DFT results

When 2H-WSe2 (P63/mmc) (-0.8% uniaxial strain along [1-100]) is calculated with GW (G0W0 from PBE), the calculated band gap is 1.22 eV. Experimentally, unstrained WSe2 (2H, P63/mmc) has a band gap of 1.2 eV. When Zn7S4Se3 (R3m) (-0.75% biaxial strain in the (0001) plane) is calculated with PBEsol, the atomic volume is 20.4 Å³ per atom. When BiTeCl (P6₃mc) is calculated with LDA, the atomic volume is 30.5 Å³ per atom. We ran PBEsol on Pt₂CuAl₅ (Pm) (+3% biaxial strain in the (010) plane) and found that its calculated band gap is 0.00 eV. When δ-HfN is calculated with r2SCAN+rVV10, the DOS near EF (about ±0.2 eV) is 0.289 states/eV per atom. We ran MACE-MPA-0 (machine-learned potential) on CuNi (P-6m2) (at 2.5 GPa) and found that its atomic volume is 11.2 Å³ per atom. We ran r2SCAN on ReMoO5 (Cc) and found that its calculated band gap is 0.00 eV. When WSb (P63/mmc) is calculated with MACE-MPA-0 (machine-learned potential), the atomic volume is 21.5 Å³ per atom. When Cu₂BiSbTe₄ (P2₁/m) is calculated with PBE+D3(BJ), the density is 7.039 g/cm3, the average distance from each atom to its closest neighbor is 2.632 Å, the cell length a is 6.839 Å, the lattice parameter b is 4.312 Å, the c-axis lattice parameter is 15.49 Å and the angle β between the conventional lattice vectors a and c is 90.28 °. When Ga₂BiCl (P-6m2) is calculated with rev-vdW-DF2, the ΔEf is -0.26 eV atom⁻¹. When CuCrAsI (R3m) is calculated with PBE, the DOS near EF (about ±0.2 eV) is 0.193 states/eV per atom, the average vF is 2.060 10⁵ m/s, the spin polarization near EF is 99.84 % and the largest on-site spin moment is 3.120 Bohr magnetons. When 1T-VTe₂ (P-3m1) is calculated with PBE+D3(BJ), the atomic volume is 23.4 Å³ per atom. In experiments on VTe2 (C2/m), the volume is 24.47 Å³/atom (diffraction).